Calculated properties

Crystal; Symmetry; System; Method; Remark; Result; measured
vacancy-ordered double perovskite ZrCs2Br6; -; -; r2SCAN meta-GGA; without LO-TO splitting; maximum zone-center phonon frequency (no LO-TO splitting) 224 cm^-1; -
GaInZrHf; P4mm, no. 99; -; r2SCAN meta-GGA; -; "basal-plane ρλ 10.02 10⁻¹⁶ Ω m²; c-axis resistivity–mean free path product 36.77 10⁻¹⁶ Ω m²"; -
WMoTa2C3; R3m, no. 160; -; SCAN; -; density of states N(E) averaged over approximately EF ± 0.2 eV 0.452 states/eV per atom; -
HfTaCu; P4/nmm; -; r2SCAN meta-GGA; -; computed electronic band gap 0.00 eV; -
CdAs2; I4122, no. 98; -0.8% axial strain in the [110] direction; PET-OMat-S (machine-learned potential); -; "lattice thermal conductivity (κxx + κyy + κzz)/3 at 300 K 1.958 W/(m·K); κL perpendicular to c at 300 K 1.455 W/(m·K); lattice thermal conductivity parallel to c (300 K) 2.966 W/(m·K); average κL at 300 K (isotopically pure) 1.967 W/(m·K)"; -
skippenite (Bi2Se2Te); -; -; PET-OMat-S+D3(BJ) (machine-learned potential); without LO-TO splitting; maximum zone-center phonon frequency (no LO-TO splitting) 164 cm^-1; highest zone-centre phonon 159 cm⁻¹ (rhombohedral tetradymite-type, 300 K, polarised micro-Raman)
Ca3PN3; P4/mmm, no. 123; -; HSE06 hybrid DFT; -; mean atomic volume 15.5 Å3/atom; -
Sn2Sr3O7; Cmmm, no. 65; -; r2SCAN+rVV10; -; formation energy -2.51 eV per atom; -
GaSe; Cm, no. 8; -; DFT-LDA; -; mean atomic volume 23.7 Å3/atom; GaSe (P63/mmc): volume 24.24 Å³/atom (diffraction)
RbCs3Te4; Pm, no. 6; -; PET-OMAD-S (machine-learned potential); -; "transverse wave speed cT in a polycrystalline solid 1.318 km s⁻¹; Debye temperature derived from elastic moduli 125.7 K"; -
HgCd2MgTe4; P3m1, no. 156; -; DFT (PBEsol); -; mean atomic volume 34.1 Å3/atom; -
Fr2Na6Te3Se; Fmm2; -; DFT (PBEsol); -; "hole effective mass (harmonic mean over directions) 1.297 m_0; shear modulus (VRH average) 6.03 GPa; Young's modulus (Voigt–Reuss–Hill average) 16.03 GPa; isotropic Poisson ratio (VRH) 0.330; longitudinal acoustic velocity (polycrystalline average) 2.473 km s⁻¹"; -
ZnPbSeTe; R3m, no. 160; -; r2SCAN meta-GGA; -; "ρ_calc 5.943 g cm⁻³; average nearest-neighbour interatomic distance 2.707 Å; a-axis length 4.344 Å; lattice parameter c 49.16 Å; average nearest-neighbor distance at the 4-coordinate Pb site 2.997 Å"; -
VAgCu2Te4; P-42m, no. 111; -; r2SCAN meta-GGA; -; mean atomic volume 27.9 Å3/atom; -
ZrP2O6F2; P-3m1, no. 164; -; HSE06+D3(BJ); -; compression modulus 39 GPa; -
Co2YCaGe2; P-3m1, no. 164; -; HSE06 hybrid DFT; -; mean atomic volume 18.6 Å3/atom; -
Ga2Rh2Ge; P-3m1, no. 164; -; DFT-LDA; -; mean atomic volume 15.1 Å3/atom; -
Bi2LaO4Br; P4/mmm, no. 123; -; CAM-B3LYP; -; computed Eg (direct) 5.730 eV; -
GaAgTe2; I-42d, no. 122; +2.4% [100]/[001] shear strain; r2SCAN meta-GGA; -; softest optical mode frequency at q = 0 (negative if unstable) 30.27 cm^-1; -
LaSi2TaO8; I-4m2, no. 119; -; B1WC; -; computed Eg (direct) 4.570 eV; -
AlGa4N4Sb; Imm2, no. 44; -; r2SCAN meta-GGA; -; "ρ_calc 5.943 g cm⁻³; average nearest-neighbour interatomic distance 2.025 Å; a-axis length 3.172 Å; b-axis lattice constant 17.70 Å; lattice parameter c 4.813 Å; average distance d_avg from N to the 4 nearest atoms 1.976 Å"; -
AuCu2AsTe4; I-42m; -; MS-B86bl; -; computed electronic band gap 0.00 eV; -
NbSc3O; Pm-3m, no. 221; -; SCAN+rVV10; -; density of states N(E) averaged over approximately EF ± 0.2 eV 1.183 states/eV per atom; -
NiBaF6; R-3m, no. 166; -; r2SCAN+rVV10; -; mean atomic volume 13.2 Å3/atom; -